DFT results

DFT-PBEsol predicts that rhombohedral NaAgF6 [R-3, #148] has a K0 of 11 GPa. DSH gives rhombohedral CdIn2PbO6 [R3, #146] a calculated min. direct gap of 2.379 eV. PBEsol+SOC predicts that monoclinic ZnB2O4 [C2/c, #15] has an electron band mass of 0.55 m₀. MACE-MPA-0 (machine-learned potential) gives epsilon-Ag3Sn (-1% (001) biaxial strain) an atomic volume of 19.3 A^3/atom. Measurements on unstrained Ag3Sn (Pmmn) find a volume of 18.49 Å³/atom (diffraction). PBEsol+D3(BJ) gives AgCu2SbTe4 [I-42m] a density of states N(E) averaged over approximately EF ± 0.2 eV of 0.282 states/eV per atom. DFT-HSE06 gives BaMg3Te4 [P63/mmc] a calculated min. direct gap of 2.035 eV. BEEF-vdW predicts that tetragonal RbAuS2 [P4/mbm, #127] has a formation energy per atom of -0.63 eV per atom. PET-OMat-S (machine-learned potential) predicts that rhombohedral Ag2InSnSb2 [R3m, #160] (ε_[0001] = -0.75%, uniaxial) (remark: without LO-TO splitting) has a highest phonon wavenumber at q = 0 (without LO–TO splitting) of 120 cm⁻¹. r²SCAN+rVV10 gives tetragonal Zr4GeSi [I422, #97] (-4.5% (100) biaxial strain) a density of states N(E) averaged over approximately EF ± 0.2 eV of 0.412 states/eV per atom, a ΔE vs. the undeformed cell of 75.15 meV/atom and an average in-plane normal stress (+ tensile, − compressive) of -14.43 GPa. DFT-HSE06 gives Na2CsNbO4 [I-42m] a calculated min. direct gap of 5.441 eV. optB86b-vdW gives monoclinic TaW4Mo [Pm, #6] a calculated E_gap of 0.00 eV. DFT-PBEsol gives Ag2SiSe3 [Cmc21] a hole effective mass (harmonic mean over directions) of 0.608 m₀, a GH of 14.73 GPa, an isotropic Young's modulus in the Voigt–Reuss–Hill (VRH) scheme of 40.49 GPa, a largest normal-mode wavenumber at the simulation cell's Brillouin-zone center of 437.8 cm⁻¹, a polycrystalline Poisson's ratio ν (Hill average) of 0.374 and a polycrystalline longitudinal sound velocity of 3.626 km/s. DFT-r2SCAN gives monoclinic K2AcLaO4 [P2/m, #10] an electron band mass of 0.56 m₀. SCAN+rVV10 gives TiSTe [P63mc] an atomic volume of 23.5 A^3/atom. DFT-PBEsol predicts that orthorhombic V9Ti2Re [Cmmm, #65] (+3% biaxial strain in (010), no Poisson relaxation) has a density of states N(E) averaged over approximately EF ± 0.4 eV of 1.544 states/eV per atom, a ΔE vs. the undeformed cell of 29.87 meV/atom and an average in-plane normal stress (+ tensile, − compressive) of 10.73 GPa. DFT-PBEsol gives Tl4GeSb2Te [I-42m] a formation energy per atom of 0.14 eV per atom.